1. BaSrMnZn2As2O2 (I4mm): r²SCAN lattice constant a 4.180 Å, lattice constant c 19.12 Å, density 5.889 g/cm³, mean distance to the nearest neighbour 2.434 Å
2. CaSbAsO6 (P-31m): r²SCAN density 4.907 g/cm³, mean distance to the nearest neighbour 1.971 Å, lattice constant a 5.050 Å, lattice constant c 10.20 Å, mean distance from the Ca site to its 6 nearest neighbours 2.392 Å
3. Ta6Mo (I4/mmm), at 6 GPa: GGA-PBEsol volume 16.8 Å³/atom
4. CuFe2Se4 (C2/m): r²SCAN volume 18.3 Å³/atom
5. Ir3Ge (Fm-3m): r²SCAN formation energy 0.41 eV/atom
6. double perovskite Ba2YSbO6, shear strain of +4.5% between the [110] and [001] directions: r²SCAN electron effective mass 0.43 m_e
7. Ga2B5N6P (R3m): r²SCAN density of states within about 0.4 eV of the Fermi level 0.031 states/eV per atom
8. Sc5Pt4In (P4/mmm): r²SCAN formation energy -1.16 eV/atom
9. TiNi2Sb (Fm-3m): GGA-PBEsol density 8.617 g/cm³, mean distance to the nearest neighbour 2.619 Å, lattice constant a 6.048 Å, mean distance from the Ti site to its 8 nearest neighbours 2.619 Å
10. Mo2S2SeTe, two-dimensional crystal, biaxial in-plane strain ε = +2.4%: PET-OMAD-S (machine-learned potential) energy relative to the unstrained cell 13.82 meV/atom, mean in-plane stress, positive in tension 2.911 N/m
11. La4SnSbTe2 (P2/m): r²SCAN formation energy -1.59 eV/atom
12. B2 TiRu (Pm-3m), uniaxial [111] strain of -1%: HSE volume 14.1 Å³/atom [expt.: unstrained TiRu (Pm-3m): volume = 14.47 Å³/atom (diffraction)]
13. TaVNi6 (Pmm2), +2.4% biaxial strain in the (010) plane: PET-OMat-S (machine-learned potential) energy relative to the unstrained cell 15.77 meV/atom, mean in-plane stress, positive in tension 8.835 GPa
14. DyCu2Si2 (I4/mmm): PBEsol+SOC largest spin moment on one atom 4.565 μB, largest orbital moment on one atom, in size 2.820 μB [expt.: ordered moment = 8.3 μB (for Dy)]
15. TiSiO4 (F-43m): GGA-PBEsol formation energy -2.93 eV/atom
16. SrO2 (C2/c), +2.25% shear strain between [010] and [001]: M06-SX theoretical band gap 5.57 eV
17. Co7Ir (I4/mmm): TM (remark: doubtful: it includes the strain energy of another functional's geometry) formation energy 0.08 eV/atom
18. GaBr2 (Cm): HSE theoretical smallest direct gap 3.858 eV, hole mass (harmonic mean over directions) 0.640 m_e
19. K2NiF4-type Ba2ZrO4, shear strain of +1.5% between the [001] and [100] directions: GGA-PBEsol (remark: doubtful) hole mass (harmonic mean over directions) 1.517 m_e
20. Hf4Pt2In5 (P2/m): PET-OMAD-S (machine-learned potential) shear modulus (Hill average) 47.18 GPa, Young's modulus (Hill average) 121.8 GPa, Poisson's ratio (Hill average) 0.291, longitudinal speed of sound in a polycrystal 3.602 km/s, transverse speed of sound in a polycrystal 1.954 km/s, elastic Debye temperature 237.2 K
21. GaB3NPAs2 (Cm): PET-OMAD-S+D3(BJ) (machine-learned potential) (remark: without LO-TO splitting) highest zone-center phonon 857 cm-1
22. HfTaNbWSi2 (Ama2): GGA-PBEsol density of states within about 0.4 eV of the Fermi level 0.635 states/eV per atom, energy relative to the Cm order 0.225 meV/atom
23. LiLuNiGe (F-43m): r²SCAN hole mass (harmonic mean over directions) 0.268 m_e, shear modulus (Hill average) 60.95 GPa, Young's modulus (Hill average) 153.4 GPa, elastic constant C11 174.0 GPa, elastic constant C12 71.86 GPa
24. fcc Xe: HSE06+D3 theoretical smallest direct gap 7.383 eV, hole mass (harmonic mean over directions) 1.997 m_e [expt.: band gap = 9.32 eV (solid, 4.2 K, exciton absorption series limit)]